Simulation summary

1. InCo₂Zr₂ [Cmmm, orthorhombic]: r2SCAN meta-GGA cell volume per atom 18 Å³/atom
2. InAg₂Y₂ [P4/mbm, tetragonal]: r2SCAN meta-GGA plasma frequency ωp 3.99 eV, square root of the mean-square Fermi velocity 4.23 ×10⁵ m/s, ρ0 × λ 14.3 ×10⁻¹⁶ Ω m², minimum plasma frequency 3.31 eV, largest principal value of ωp 5.07 eV, best-axis ρλ 9.08 ×10⁻¹⁶ Ω m²
3. Am(H2SO4)2(HSO4)2 [P-1]: r²SCAN+rVV10 3p orbital population per S atom (occupied states) 0.9, mean energy of the filled sulfur 3p states measured from the valence band edge -10.69 eV, 2p orbital population per O atom (occupied states) 4.3, mean energy of the filled oxygen 2p states measured from the valence band edge -7.69 eV
4. Zn₂Rh₃Zr₂ [C2/m, monoclinic]: r2SCAN meta-GGA position of the reflectivity dip 480 nm, dip reflectance 43 %
5. MnB [I41/amd]: r2SCAN meta-GGA PDOS(EF) of manganese 3d orbitals per eV per atom of Mn 0.47, PDOS(EF) of boron 2p orbitals per eV per atom of B 0.076
6. Ti₁₃S₂₄ [P-1, triclinic]: r2SCAN meta-GGA plasma frequency ωp 1.35 eV, square root of the mean-square Fermi velocity 1.83 ×10⁵ m/s, ρ0 × λ 53.4 ×10⁻¹⁶ Ω m², minimum plasma frequency 0.68 eV, largest principal value of ωp 1.72 eV, best-axis ρλ 33.6 ×10⁻¹⁶ Ω m²
7. Fe₃Ti₂Ge₂ [R3m, rhombohedral]: r2SCAN meta-GGA total magnetic moment per atom 0.3 μB per atom
8. Bi2MnIrO8 [Cmmm]: r²SCAN+U Mn quadrupolar coupling magnitude 9.61 MHz, highest nuclear quadrupole resonance frequency of manganese 2.83 MHz
9. CoZr₂ [I4/mcm, tetragonal]: r2SCAN meta-GGA unscreened Drude plasma energy 2.65 eV, smallest principal Drude plasma energy ħω_p 2.47 eV, lowest bulk plasmon energy 17.10 eV, localised surface plasmon Q factor (−ε1/ε2) for 633 nm light 0.15, solar absorptance of an opaque sample 37 %, daylight transmittance of a 10 nm film 18 %
10. Cr₄Mn₃CeO₁₂ [Im-3, cubic]: r²SCAN+U Pugh ratio (K/G) 1.91, longitudinal speed of sound 8.04 km s⁻¹, transverse speed of sound 4.46 km s⁻¹, average acoustic velocity 4.97 km s⁻¹, Debye temperature (ΘD) 683 K, minimum lattice thermal conductivity 2.0 W/m-K
11. In2Sn4Bi [Cmmm]: r2SCAN meta-GGA interband ε2 at 0.5 eV 151, interband ε2 at 0.75 eV 108, interband ε2 at 1 eV 94, interband ε2 at 1.25 eV 60, interband ε2 at 1.5 eV 45, interband ε2 at 2 eV 20
12. LiSiB [F-43m, cubic]: HSE06 hybrid DFT theoretical minimum direct band gap 3.13 eV, theoretical electronic band gap Eg with SOC included 0.68 eV
13. CsInSnCl6 [P312]: r²SCAN+rVV10 shifted to the HSE06 gap long-wavelength limit of the optical refractive index n∞ 1.76, high-frequency relative permittivity 3.09, n(589 nm) 1.80, long-wavelength birefringence 0.034, birefringence value (Δn) at λ = 589 nm 0.037, reciprocal dispersive power 24
14. Y₂GeO₇C [P-1, triclinic]: r2SCAN meta-GGA 4d orbital population per Y atom (occupied states) 1.1, mean energy of the filled yttrium 4d states measured from the valence band edge -3.30 eV, 4s orbital population per Ge atom (occupied states) 0.5, mean energy of the filled germanium 4s states measured from the valence band edge -6.96 eV, 4p orbital population per Ge atom (occupied states) 1.0, mean energy of the filled germanium 4p states measured from the valence band edge -4.17 eV
15. Ru₇Ca₂B₈ [P4₂/m, tetragonal]: r2SCAN meta-GGA closest B–B contact distance 1.77 Å, dNN(Ru–B) 2.04 Å, dNN(Ca–Ru) 3.06 Å
16. Sc3Mg2Zr2 [Cmmm]: r2SCAN meta-GGA energy width ΔE of the hyperbolic window 0.00 eV, mean ε2 over 800–2500 nm (interband only, no Drude term) 39
17. RbTl(SO4)2 [R32]: r²SCAN + SOC hole-band spin splitting 19 meV, conduction-band spin splitting 0.00 meV
18. AuZr₂ [C2/m, monoclinic]: r2SCAN meta-GGA dNN(Zr–Au) 2.89 Å
19. AcPSe [I4mm]: r²SCAN+rVV10 hull distance 10 meV/atom, cohesive energy per atom 5.13 eV/atom, volumetric mass density 6.85 g/cm³, formation energy per atom including spin-orbit coupling -1.766 eV/atom
20. AlZn₂La₂ [C2/m, monoclinic]: r2SCAN meta-GGA bulk resistivity times mean free path along the axis where the product is largest 32.7 ×10⁻¹⁶ Ω m²
21. PtRh₄ [Immm, orthorhombic]: r2SCAN meta-GGA intensity reflection coefficient at 450 nm 77 %, intensity reflection coefficient at 550 nm 81 %, intensity reflection coefficient at 633 nm 82 %, intensity reflection coefficient at 650 nm 82 %
22. AgPd₂Sc₂ [C2/c, monoclinic]: r2SCAN meta-GGA cell volume per atom 18 Å³/atom
23. SrCrAsO6 [P312]: r²SCAN+U compression modulus 116 GPa
24. Er2Mo2C3 [C2/m]: r2SCAN meta-GGA cell volume per atom 14 Å³/atom [observed: volume 14.35 Å³/atom (diffraction)]
25. Cu₂Pd₅Ti₅ [C2/m, monoclinic]: r2SCAN meta-GGA absorption cross section per particle volume (C_abs/V) for a small sphere immersed in water, 400 to 700 nm 13 μm²/μm³, absorption cross section per particle volume (C_abs/V) for a small sphere immersed in water, 700 to 1350 nm 4.6 μm²/μm³
26. Co₂BaS₃ [Cmcm, orthorhombic]: r2SCAN meta-GGA mean Bader charge on barium atoms 1.56 e, mean Bader charge on cobalt atoms 0.78 e, mean Bader charge on sulfur atoms -1.04 e
27. Sc₄C₂Bi [R-3m, rhombohedral]: r2SCAN meta-GGA ε1 at 633 nm 4.0, imaginary relative permittivity (2nk) at 633 nm 13
28. V₂PdBaO₈ [P-3, trigonal]: r2SCAN meta-GGA mean Bader charge on barium atoms 1.69 e, mean Bader charge on palladium atoms 1.65 e, mean Bader charge on vanadium atoms 2.24 e, mean Bader charge on oxygen atoms -0.98 e
29. K₄RbCs₃Br₈ [R-3m, rhombohedral]: r²SCAN+rVV10 n-type DOS effective mass 0.38 mₑ, conduction band effective density of states Nc at 300 K 6e+18 per cm³, CB1–CB2 separation 0.62 eV, mh* 3.8 mₑ, valence band DOS mass 5.0 mₑ, effective DOS Nv (T = 300 K) 2.8e+20 per cm³
30. MnAg₂K₃Br₉ [P-3m1, trigonal]: r²SCAN+U+rVV10 mean Bader charge on potassium atoms 0.89 e, mean Bader charge on silver atoms 0.65 e, mean Bader charge on manganese atoms 1.37 e, mean Bader charge on bromine atoms -0.59 e
31. TaNbCo4 [F-43m]: r2SCAN meta-GGA DOS at the Fermi level 0.63 per eV per atom
32. MgEuSi [Pnma, orthorhombic]: r2SCAN meta-GGA 5d orbital population per Eu atom (occupied states) 1.8, normalized first moment of the occupied Eu 5d projected density of states about EF -2.67 eV, 4f orbital population per Eu atom (occupied states) 6.8, normalized first moment of the occupied Eu 4f projected density of states about EF -0.30 eV, 3p orbital population per Si atom (occupied states) 3.6, normalized first moment of the occupied Si 3p projected density of states about EF -1.98 eV